First-principles data

According to HSE06+BSE, SrBiF5 in C2/c has a binding energy of the lowest Q = 0 exciton of 1.120 eV, an E$_X$ (lowest bright state) of 4.921 eV and a real part of the complex refractive index at 589 nm with excitonic effects of 1.823.
According to G0W0+BSE, Tl2ZrBr5I in I4mm has a binding energy of the lowest Q = 0 exciton of 1.090 eV, an E$_X$ (lowest bright state) of 3.134 eV and a real part of the complex refractive index at 589 nm with excitonic effects of 2.155.
As measured, SiO2 (quartz) has a refractive index of 1.544 (white light). As measured, SiO2 (α-quartz, P3121) has an exciton binding energy of 0.6 eV (single crystal, approximate, absorption edge minus first exciton peak). According to HSE06+BSE, beta-cristobalite silica in I$\bar{4}$2d, No. 122 has a binding energy of the lowest Q = 0 exciton of 1.381 eV and a real part of the complex refractive index at 589 nm with excitonic effects of 1.550.
Experiment gives LaScO3 (Pnma) a refractive index of 2.15 (film, ellipsometry at 400 nm). According to G0W0+BSE, rhombohedral lanthanum scandate (LaScO$_3$) in R3c, No. 161 (on the lattice of YScO3) (remark: doubtful) has a binding energy of the lowest Q = 0 exciton of 0.479 eV, an E$_X$ (lowest bright state) of 6.223 eV and a real part of the complex refractive index at 589 nm with excitonic effects of 2.142.
As measured, unstrained BeO (bromellite (wurtzite type), P63mc) has a refractive index of 1.719 (at 589 nm). As measured, unstrained BeO (wurtzite, P63mc) has an exciton binding energy of 175 meV. According to HSE06+BSE, β-beryllium oxide (-2% uniaxial strain along [110]) has a binding energy of the lowest Q = 0 exciton of 0.691 eV, an E$_X$ (lowest bright state) of 8.571 eV and a real part of the complex refractive index at 589 nm with excitonic effects of 1.753.
At the HSE06+BSE level, RbHgScF6 in P312 (+2.4% uniaxial strain along [11-20], other dimensions held) shows a binding energy of the lowest Q = 0 exciton of 2.229 eV, an E$_X$ (lowest bright state) of 3.138 eV and a real part of the complex refractive index at 589 nm with excitonic effects of 1.579.
According to HSE06+BSE, trigonal AgKSiF$_6$ in P312, No. 149 has a binding energy of the lowest Q = 0 exciton of 3.058 eV.
At the HSE06+BSE level, tetragonal sodium tellurate (Na$_2$TeO$_4$) in I$\bar{4}$2m, No. 121 shows a binding energy of the lowest Q = 0 exciton of 2.943 eV and an E$_X$ (lowest bright state) of 2.956 eV.
At the HSE06+BSE level, tetragonal Cs₂TaSBr₅ in I4mm, no. 107 shows a binding energy of the lowest Q = 0 exciton of 1.498 eV.
In the lab, MgP2O6 (amorphous) shows a refractive index of 1.4974 (at 546.06 nm, melt-quenched glass). At the HSE06+BSE level, trigonal magnesium metaphosphate (MgP$_2$O$_6$) in P$\bar{3}$1m, No. 162 shows a binding energy of the lowest Q = 0 exciton of 0.859 eV, an E$_X$ (lowest bright state) of 7.899 eV and a real part of the complex refractive index at 589 nm with excitonic effects of 1.744.
According to HSE06+BSE, rhombohedral LaFClI in R3m, No. 160 (+0.75% biaxial strain in the (0001) plane) (remark: doubtful) has a binding energy of the lowest Q = 0 exciton of 0.957 eV, an E$_X$ (lowest bright state) of 3.337 eV and a real part of the complex refractive index at 589 nm with excitonic effects of 2.085.
At the HSE06+BSE level, LuZrTaO6 in P42nm (remark: doubtful) shows a binding energy of the lowest Q = 0 exciton of 0.527 eV and a real part of the complex refractive index at 589 nm with excitonic effects of 2.244.